DFT (LDA) gives Al5SbAs4 (Immm) an average DOS within approximately ±0.2 eV of the Fermi level of 0.390 states/eV per atom. DFT (LDA) predicts that AlCuNiTa (F-43m, #216) has a heat of formation of -0.30 eV per atom. DFT-PBEsol gives molybdenum diboride (I4_1/amd, #141) a single-crystal elastic constant C33 of 537.5 GPa, a single-crystal elastic constant C44 of 185.8 GPa, an unscreened plasma energy averaged over polarisation directions of 7.164 eV, an ab-plane unscreened plasma frequency of 7.910 eV, a ħω_p,c of 5.370 eV and a direction-averaged resistivity scaling figure of merit (ρ_0λ) of 6.381 10⁻¹⁶ Ω m². DFT-PBEsol predicts that Cd2Ba (P6/mmm, #191) (remark: doubtful) has a Fermi velocity averaged over the Fermi surface of 4.631 10⁵ m/s. DFT-PBEsol predicts that Sc3RuLiAg (I4/mmm) has an atomic volume of 18.2 A^3/atom. PET-OMAD-S (machine-learned potential) predicts that AlZn2Au3 (Cmmm, #65) (remark: without LO-TO splitting) has a highest Γ-point phonon frequency of 252 1/cm. HSE12s predicts that tetragonal Fe2B (I4/mcm) (at 8 GPa) (remark: doubtful) has an atomic volume of 9.5 A^3/atom. Experiment gives Fe2B (I4/mcm) at ambient pressure a volume of 9.24 Å³/atom (diffraction). MACE-MPA-0 (machine-learned potential) gives SrMgLa2 (Fm-3m) (remark: without LO-TO splitting) a highest Γ-point phonon frequency of 149 1/cm.